{"compound": "Rb4Ca3WO8(10-10) surface", "space_group": "P63/mmc", "method": "band alignment in G0W0 (on r2SCAN's bands)", "remark": "about 0.9 eV less on a face of like energy; a learned potential puts a cut that couldn't be used 0.06 J/m² lower", "G0W0 ionization potential of the most stable surface [eV]": 5.31, "G0W0 electron affinity [eV]": 0.77}
{"compound": "PtTe", "space_group": "P-3m1", "method": "r2SCAN+D4", "net magnetic moment μ [μB per atom]": 0.00}
{"compound": "Cs2AgScCl6", "space_group": "Fm-3m", "method": "r2SCAN+rVV10", "enthalpy of formation [eV atom⁻¹]": -2.17}
{"compound": "thorium silicate (ThSiO4)", "space_group": "I41/amd", "method": "r²SCAN", "enthalpy of formation [eV atom⁻¹]": -3.63, "lab value": "formation enthalpy -2144 kJ/mol (powder, 298 K, oxide melt solution calorimetry)"}
{"compound": "CoPt", "space_group": "Cmcm", "method": "r²SCAN", "net magnetic moment μ [μB per atom]": 1.25, "lab value": "CoPt (tetragonal, P4/mmm): saturation moment per atom 1.18 μB"}
{"compound": "Al7Ge33", "space_group": "P-3", "system": "element: Al", "method": "r²SCAN", "E_surf for the lowest-energy termination of the most easily formed face [J m-2]": 0.46, "work function of the most stable termination of the lowest-energy surface [eV]": 4.53, "proportion of aluminum on the lowest-energy crystal face as viewed from above [%]": 41}
{"compound": "Ba31LaTi7BN32", "space_group": "P1", "method": "r2SCANh", "enthalpy of formation [eV atom⁻¹]": -0.98}
{"compound": "MgIrO4", "space_group": "P21/c", "method": "r²SCAN", "bulk elastic modulus [GPa]": 167}
{"compound": "GeSeS", "space_group": "C2/c", "method": "an optimally tuned hybrid (PBE-based, with a spin-orbit correction)", "calculated difference between the minimum direct gap and the fundamental gap with the optimally tuned hybrid functional [eV]": 0.21}
{"compound": "antimony selenobromide (SbSeBr)", "space_group": "R3m", "method": "r2SCAN+rVV10", "elastic shear modulus [GPa]": 12, "Young's modulus E [GPa]": 30}
{"compound": "CrFePt2", "space_group": "I4/mmm", "method": "r²SCAN", "volume [A^3/atom]": 14.2}
{"compound": "HfTi2SnC2Sb", "space_group": "P21/m", "method": "r²SCAN", "enthalpy of formation [eV atom⁻¹]": -0.72}